Calculated properties

Task: estimate the LDA result for Hf2SiC (space group P63/mmc).
Answer: V/N 14.9 Å³/atom

Task: estimate the r²SCAN result for ZnMgO2 (space group #156).
Answer: V/N 11.8 Å³/atom

Q: What does r²SCAN give for Cd3HgSb4AsP3 (space group Cm)?
A: The V/N is 24.2 Å³/atom.

Task: estimate the r²SCAN result for Al4SeS5 (space group #1).
Answer: V/N 22.6 Å³/atom

Q: What does PBEsol give for Cs5HBr3F (space group #8)?
A: The V/N is 39.3 Å³/atom.

Task: estimate the r²SCAN result for Zn2CuSc (space group #225).
Answer: V/N 14.9 Å³/atom

Q: What does MS-PBEl give for zinc tin diarsenide (space group #160)?
A: The V/N is 25.7 Å³/atom.
Measurements on ZnSnAs2 (I-42d) find a volume of 25.04 Å³/atom (diffraction).

Q: What does r²SCAN give for MnP-type cobalt monoarsenide?
A: The V/N is 13.1 Å³/atom.
In experiments on CoAs (Pnma), the volume is 13.52 Å³/atom (diffraction).

Q: What does BLYP give for NaKRbSb (space group #186)?
A: The V/N is 42.8 Å³/atom.

Q: What does r²SCAN give for Sn2Ru2Ba (space group #139)?
A: The V/N is 24.3 Å³/atom.

Task: estimate the r2SCAN+SOC result for Ga2InAlN2As2 (space group #6).
Answer: V/N 17.3 Å³/atom

Q: What does r2SCAN+rVV10 give for r-boron nitride (at 1 gigapascals)?
A: The V/N is 8.5 Å³/atom.
In the lab, BN (F-43m) at ambient pressure shows a volume of 5.91 Å³/atom (diffraction).

Task: estimate the PBEsol result for Zn2PtAg (space group P4/mmm).
Answer: V/N 14.6 Å³/atom

Q: What does LDA give for Li3HF2 (space group C2/c)?
A: The V/N is 7.8 Å³/atom.

Q: What does PET-OMAD-S (machine-learned potential) give for LaCN2Br (space group #11)?
A: The V/N is 16.8 Å³/atom.

Task: estimate the LDA result for Zn2PdNiAs2 (space group #115).
Answer: V/N 15.5 Å³/atom

Task: estimate the HSE06 result for K4CsClI4 (space group #71).
Answer: V/N 45.3 Å³/atom

Q: What does optPBE-vdW give for GaSc2 (space group #139)?
A: The V/N is 21.0 Å³/atom.

Task: estimate the r2SCAN+SOC result for HfTiPd (space group P4/nmm).
Answer: V/N 17.6 Å³/atom

Task: estimate the PET-OMAD-S (machine-learned potential) result for HgCdTe2 (space group #115) (at 8 gigapascals).
Answer: V/N 30.0 Å³/atom

Task: estimate the rMS-RPBEl result for ZnCu2Sc3 (space group #123) (-1% axial strain in the [110] direction).
Answer: V/N 17.8 Å³/atom

Task: estimate the HSE06 result for Cd5Se3Te2 (space group #44).
Answer: V/N 31.4 Å³/atom

Task: estimate the r²SCAN result for Cd4TeSe3 (space group #221).
Answer: V/N 24.3 Å³/atom

Q: What does r²SCAN give for CdLiKTe2 (space group #119)?
A: The V/N is 31.5 Å³/atom.